Computed values

rigid-ion Morse (force field) predicts that SnGe2TiO8 (space group #35) has a compression modulus of 249 GPa.

MACE-MPA-0 (machine-learned potential) predicts that CuGaSe2 (space group #194) has a mean atomic volume of 23.4 A^3/atom. Experimentally, CuGaSe2 (I-42d) has a volume of 21.76 Å³/atom (293 K, diffraction).

MACE-MPA-0 (machine-learned potential) predicts that ZnHgS2 (space group #166) has a ΔH_f of -0.20 eV/atom.

DFT-PBE predicts that SrPbZrTiO6 (space group #25) (uniaxial strain ∥ [001]: +1.5%) has a harmonic average of the effective mass of holes over crystal directions of 0.581 m_0, an E(ε) − E(0) of 0.347 meV/atom and a tension-positive uniaxial stress of 0.683 GPa.